DFT results

Measurements on VMoO5 (P4/n) find an optical gap of 0.9 eV (direct allowed plot, lower of two edges, photoacoustic spectroscopy). G₀W₀@HSE06 with spin-orbit coupling predicts that tetragonal VMoO5 (space group P4/n, #85) (geometry from r2SCAN+U with rVV10 dispersion) has a calculated band gap of 3.62 eV. Experimentally, AgFeSe2 (I-42d) has a band gap of 0.23 eV (chalcopyrite). G₀W₀@r2SCAN+U with spin-orbit coupling gives chalcopyrite AgFeSe2 (space group I-42d, #122) (with r2SCAN cell and atomic positions) a calculated band gap of 1.64 eV. When Cu2ZnGeS4 (I-4) is measured, the band gap is 2.25 eV (single crystal, spectroscopic ellipsometry at room temperature). HSE06+D3 gives kesterite-type Cu2ZnGeS4 a calculated band gap of 2.16 eV. HSE06+D3 predicts that barite-type PbSO4 (remark: D3 may have made this false) has a calculated band gap of 5.53 eV. DFT-HSE06 predicts that cubic Cs2AgSbCl6 has a calculated band gap of 2.30 eV. In experiments on AgNbO3 (Pbcm), the band gap is 2.8 eV (polycrystal, UV-vis absorption). r2SCAN0 gives AgNbO3 (space group Pbcm) (on the r2SCAN structure) a calculated band gap of 4.18 eV. Experimentally, AgIO3 (Pca21) has a band gap of 3.4 eV (approximate value). HISS predicts that AgIO3 (space group Pca21) (on the r2SCAN+rVV10 structure) has a calculated band gap of 4.57 eV. In experiments on PdTe2 (P-3m1), the band gap is 0 eV (a metal, no gap). HISS gives trigonal PdTe2 (space group P-3m1, #164) (based on the r²SCAN-rVV10 crystal structure) a calculated band gap of 0.00 eV.